compound	symmetry	case	theory	result	lab value
tetragonal AgCaTeF	P4/nmm, No. 129	-	r2SCAN+rVV10	formation energy -2.09 eV/atom	-
tetragonal Cs2PdI2Br4	I4/mmm, No. 139	-	r2SCAN+rVV10	shear modulus 8 GPa; Young's modulus 22 GPa	-
orthorhombic Sr4HfN4	Cmcm, No. 63	treated as non-magnetic	DFT (PBE)	volume 20.0 Å³/atom	-
monoclinic Mn3B10	C2/m, No. 12	double counting: fixed, kelvin: 600	PBEsol+DMFT at 600 K with a fixed double counting, paramagnetic	paramagnet's gap by DMFT 0.0 eV; mass enhancement by DMFT 1.7; electronic heat capacity coefficient γ by DMFT, per formula unit 16.6 mJ/(mol K²); paramagnet's largest lasting local moment along one axis by DMFT 0.5 μB; largest instantaneous local moment along one axis by DMFT 1.83 μB	-
hexagonal KZnP	P6_3/mmc, No. 194	-	HSE06 hybrid DFT	calculated least direct gap 1.76 eV	-
Rb2KCrO4	P-1	-	r2SCAN+U	energy to give off O2 6.52 eV per molecule; mass that the first step gives off as O2 3.3 %	-
monoclinic Cs2NaVTe4	C2, No. 5	-	G₀W₀@r2SCAN	calculated excess of the least direct gap over the band gap by G0W0, before the exciton 0.06 eV	-
palmierite-type Ba3Nb2O8	-	-	r2SCAN+rVV10	density 5.41 g/cm³; energy above competing phases 45 meV/atom; cohesive energy 6.51 eV/atom	-
tetragonal Pd6CuZn2Tl	P4/nmm, No. 129	-	r2SCAN meta-GGA	calculated band gap 0.00 eV	-
monoclinic NiMnO2(OH)2	Pm, No. 6	-	r2SCAN+U+rVV10	largest atomic moment 2.54 μB; magnetisation 0.00 T; lead of parallel spins over the best other order -37 meV per magnetic atom	-
orthorhombic Cs2MnO3	I2_12_12_1, No. 24	-	r2SCAN+U	net magnetic moment 0.00 μB/atom	-
rhombohedral MgSiF6 (magnesium fluosilicate)	R-3, No. 148	gap: HSE06, wavelength: 157, thickness: 500	r2SCAN with independent particles and HSE06's gap, at long wavelengths	long-wave refractive index by independent particles 1.36; long-wave birefringence by independent particles 0.001	-
PbSnTe2	R-3m	-	r2SCAN meta-GGA	volume 33.6 Å³/atom	-
antiperovskite Nd3InN	-	-	DFT (PBE)	volume 25.6 Å³/atom	volume 24.70 Å³/atom (diffraction)
orthorhombic PtCuGa	Imm2, No. 44	-	r2SCAN meta-GGA	density 13.26 g/cm³; cohesive energy 4.52 eV/atom; states at Fermi level 0.30 per eV per atom	-
Co3Cr2F15	C2/c	-	r2SCAN+U	net magnetic moment 0.00 μB/atom	-